formula  symmetry  case  functional  remark  result  expt.
MgHg4Te5  Cm  -  HSE03  -  calculated largest Eg near the Fermi energy 0.381 eV; calculated energy separation between the highest filled and lowest empty states 0.381 eV  -
YIrGa  Pnma  (001) surface plane, slab thickness = 15.4 Å  LDA  -  calculated energy gap 0.00 eV  -
FeRh3Al2  P4/mmm  -  GGA-PBEsol  without LO-TO splitting  ω_max(Γ) 385 cm⁻¹  -
SrNiGe3  I4mm  (100) surface plane, slab thickness = 8.7 Å  PET-OMat-S (machine-learned potential)  -  E_surf 0.70 J m-2  -
Cu3AuAg2Zn8  Pm  -  PET-OMat-S (machine-learned potential)  -  elastic-constant Debye temperature TD 228.2 K  -
Mg2SiO4  Cmc21  Cu incorporated on the Si sublattice (Cu_Si), 1 out of 6  r2SCAN+rVV10  -  net spin magnetisation per cell 1 μB; maximum atom-resolved spin moment 0.506 μB  -
VPd3  Pm-3m  Cd incorporated on the vanadium sublattice (Cd_V), 1 out of 8  r2SCAN+D3(BJ)-ATM  doubtful: it includes the strain energy of another functional's geometry  energy of substitution -0.46 eV  -
Sc4RhPt2Pd  R-3m  Zn incorporated on the Pt sublattice (Zn_Pt), 1 out of 8  r²SCAN  -  lattice constant a 4.624 Å; lattice constant c 22.66 Å; mean dopant–neighbour distance over the 8 closest atoms 2.851 Å; change in cell volume per atom 0.271 %  -
HNiOCl  R3m  -  HSE06  doubtful: it includes the strain energy of another functional's geometry  ΔEf -1.24 eV atom⁻¹  -
VOF3  Cmc21  sheet, 1 layer  r2SCAN+D3(BJ)  -  IP 10.39 eV  -
Ca3N2  C2/m  (100) surface plane, slab thickness = 4.9 Å  PET-OMAD-S (machine-learned potential)  -  E_surf 0.84 J m-2  -
LiSr3IrO6  R-3c  Ba incorporated on the Sr sublattice (Ba_Sr), 1 out of 12  r²SCAN  -  energy of substitution 0.41 eV  -
YFeRuAsP  C2  -  HISS+SOC  -  average volume per atom 15.2 A^3/atom  -
Sc8SeS5  Immm  -  GGA-PBEsol  -  density of states within about 0.4 eV of the Fermi energy 0.553 states/eV per atom; excess enthalpy over a mechanical mixture of Cmmm Sc4S3 and Cmmm Sc4Se3 2.577 meV/atom  -
RuRhZnSn  F-43m  Ag incorporated on the Zn sublattice (Ag_Zn), 1 out of 8  r2SCAN+D3(BJ)  doubtful: it includes the strain energy of another functional's geometry  energy of substitution 1.45 eV  -
TaTiMoAl8Ni  P3m1  -  PET-OMat-S (machine-learned potential)  -  shear modulus (VRH average) 73.75 GPa; E_VRH 185.7 GPa; elastic constant C11 236.0 GPa; elastic constant C12 63.06 GPa; elastic constant C13 77.23 GPa; elastic constant C33 250.9 GPa  -
Mg2HgSe3  Cc  -  GGA-PBEsol  -  elastic-constant Debye temperature TD 191.0 K  -
Ti4Nb4Rh  I4/mmm  (100) surface, 9.6 Å film  GGA-PBEsol  -  calculated energy gap 0.00 eV  -
In2Ga2N3As  R3m  Zn incorporated on the In sublattice (Zn_In) (4-fold site), 1 out of 8  PET-OMat-S (machine-learned potential)  -  energy of substitution -0.03 eV  -
wolframite-type InVO4  -  Sb incorporated on the In sublattice (Sb_In), 1 out of 4  RS-DDH  -  calculated largest Eg near the Fermi energy 1.786 eV; calculated energy separation between the highest filled and lowest empty states 1.786 eV  -
In2TeS4  I4/m  (100) surface plane, slab thickness = 14.5 Å  PBEsol+D3(BJ)  doubtful: it includes the strain energy of another functional's geometry  E_surf 0.48 J m-2  -
A15 Ti3Pt  -  -  r²SCAN  -  average volume per atom 15.8 A^3/atom  volume = 15.91 Å³/atom (diffraction)
Ba2Au3Zn4Sn  P-4m2  neutral Zn vacancy (V_Zn) (site 3 of 3), 30-atom supercell, elemental reference states  PET-MAD-S 1.6 (machine-learned potential)  -  E_f 0.54 eV  -
Sr3As2  Immm  (100) surface plane, slab thickness = 6.8 Å  GAM  -  work function Φ 3.09 eV  -